Computed values

Within optB88-vdW, Rb2PbGeO4 (space group C2) is found to have a theoretical energy gap of 2.6 eV.

Within GGA-PBE, NaCl-type aluminium arsenide is found to have a ρ of 4.536 g/cm^3, a ⟨dNN⟩ of 2.652 Å, a cell parameter a of 5.304 Å and a mean distance d_avg of the 6 nearest atoms from the Al site of 2.652 Å. Measurements on AlAs (cubic, F-43m) find a density of 3.76 g/cm³ (300 K).

Within GGA-PBE, rutile magnesium difluoride (remark: without LO-TO splitting) is found to have a maximum zone-center phonon frequency (no LO-TO splitting) of 488 cm^-1. Measurements on it find a highest zone-centre phonon of 511.2 cm⁻¹ (rutile, single crystal, 300 K, Raman spectroscopy).

Within revTPSS, Bi2SbTe3 (space group P-3m1) is found to have a mean density of states in a window of roughly ±0.2 eV centred on EF of 0.616 states/eV per atom.

Within DFT-LDA, a two-dimensional structure of indium(II) telluride (InTe) (biaxial in-plane strain ε = -1%) (remark: without LO-TO splitting) is found to have a maximum zone-center phonon frequency (no LO-TO splitting) of 215 cm^-1.

Within revPBE+D3(BJ), gallium monosulfide (GaS) (space group P-6m2) ((0001) in-plane biaxial strain of +3%, no out-of-plane cell relaxation) is found to have a theoretical minimum direct band gap of 1.036 eV. Experimentally, unstrained GaS (hexagonal layered, P63/mmc) has a smallest direct gap of 3.1 eV.

Zn6S3Se2Te (space group P3m1) was studied in Stillinger-Weber (force field), where its Hill-averaged shear modulus GH equals 35.63 GPa, its Young's modulus (Voigt–Reuss–Hill average) equals 94.93 GPa, its c11 equals 157.6 GPa, its c12 equals 76.15 GPa, its c13 equals 62.86 GPa and its c33 equals 134.7 GPa.

Within DFT-LDA, Li2InGaO4 (space group C2/m) is found to have a theoretical energy gap of 2.9 eV.

yttrium orthoscandate (YScO3) (space group R3c) was studied in GGA-PBE, where its ΔHf equals -3.5 eV atom⁻¹.

Within PW91, Ba3ZrTi2O9 (space group Pmm2) (at 5 GPa) is found to have a theoretical energy gap of 2.2 eV.

Within GGA-PBEsol, VHf2Se6 (space group P-3m1) is found to have a mean density of states in a window of roughly ±0.2 eV centred on EF of 0.304 states/eV per atom, a spin polarization near the Fermi level of 63.48 % and a largest local magnetic moment (spin contribution) of 1.245 μ_B.

V2TaNbO8 (space group Imm2) (spins alternating (001) planes) was studied in GGA-PBEsol (remark: doubtful), where its mean density of states in a window of roughly ±0.4 eV centred on EF equals 0.522 states/eV per atom.

Within WC, NaLi2 (space group Fd-3m) (under 2.5 GPa pressure) is found to have a mean density of states in a window of roughly ±0.2 eV centred on EF of 0.469 states/eV per atom.

BiAlPAs (space group P3m1) (lattice parameters set to InAlPAs values) was studied in GGA-PBEsol, where its wavenumber of the lowest-lying optical phonon at the Brillouin zone centre (negative if imaginary) equals -46.04 cm^-1.

Na2MgZnAs2 (space group P-4m2) (+1% biaxial strain in the (001) plane) was studied in DFT-LDA, where its energy difference ΔE with respect to the unstrained lattice equals 1.275 meV per atom and its average of the two in-plane principal stresses (tension taken as positive) equals 0.945 GPa.

Within GGA-PBE, Ag2CoAl (space group Fm-3m) is found to have an atomic volume of 15 A^3/atom.

Within WC, Hf2W2C3 (space group R-3m) is found to have a mean density of states in a window of roughly ±0.2 eV centred on EF of 0.473 states/eV per atom.

Si2GeN4 (space group P2_1/m) (shear strain of +3.6% between the [100] and [010] directions) was studied in GGA-PBE, where its conduction-band effective mass equals 0.42 m_0.

TaWNi6 (space group P-6m2) was studied in WC (remark: doubtful: it includes the strain energy of another functional's geometry), where its ΔHf equals -0.2 eV atom⁻¹.

Within GGA-PBE, B2NP (space group P3m1) is found to have a c13 of 55.29 GPa, a c33 of 643.8 GPa and a c44 of 166.6 GPa.

Mo4S2SeTe5 (space group Pm) was studied in HSE06 hybrid DFT, where its theoretical minimum direct band gap equals 1.259 eV.

Within TPSS, CrMoB4 (space group P-6m2) is found to have a mean density of states in a window of roughly ±0.4 eV centred on EF of 0.336 states/eV per atom.

Within GGA-PBEsol, hafnium(IV) silicate (HfSiO4) (space group F-43m) (remark: doubtful) is found to have a ΔHf of -3.1 eV atom⁻¹. In the lab, HfSiO4 (hafnon (zircon structure), I41/amd) shows a formation enthalpy of -2050.6 kJ/mol (298 K, drop solution calorimetry).

In3AlN4 (space group P3m1) was studied in GFN1-xTB (tight binding), where its c44 equals 24.64 GPa, its Poisson's ratio νH in the Hill approximation equals 0.334, its calculated Vickers hardness (empirical relation) equals 4.544 GPa, its polycrystalline P-wave velocity equals 4.680 km/s, its transverse elastic wave velocity in the polycrystal equals 2.338 km/s and its Debye temperature from elastic constants equals 309.2 K.

Al4PAs3 (space group Cm) (lattice parameters set to Ga4PAs3 values) was studied in HSE03, where its theoretical minimum direct band gap equals 2.288 eV.

Within BLYP, HfNbO4 (space group P-4m2) (uniaxially strained by -0.75% along [100]) is found to have an atomic volume of 12 A^3/atom.

Within rev-vdW-DF2, Pb2Si4C3Ge3 (space group P3m1) is found to have a mean density of states in a window of roughly ±0.4 eV centred on EF of 0.214 states/eV per atom.

Within rigid-ion Morse (force field), cubic CaTiO3 (space group Pm-3m) (at 8 GPa) is found to have an atomic volume of 11 A^3/atom. Experimentally, CaTiO3 (Pnma) at ambient pressure has a volume of 11.17 Å³/atom (diffraction).

In4GaAlP6 (space group P3m1) was studied in GGA-PBEsol, where its c13 equals 38.89 GPa, its c33 equals 147.3 GPa, its c44 equals 29.09 GPa, its Poisson's ratio νH in the Hill approximation equals 0.288, its calculated Vickers hardness (empirical relation) equals 5.339 GPa and its polycrystalline P-wave velocity equals 5.228 km/s.

Li3Sb (space group Fm-3m) (on the lattice of Li3Bi) was studied in SevenNet-0 (machine-learned potential), where its K0 equals 22 GPa.

Within GGA-PBE, KLaZr2O6 (space group P4/mmm) (remark: doubtful) is found to have a ΔHf of -3.2 eV atom⁻¹.

Within MS2, caesium tin chloride (CsSnCl3) (space group Pm-3m) (lattice parameters set to CsGeCl3 values) is found to have a K0 of 50 GPa.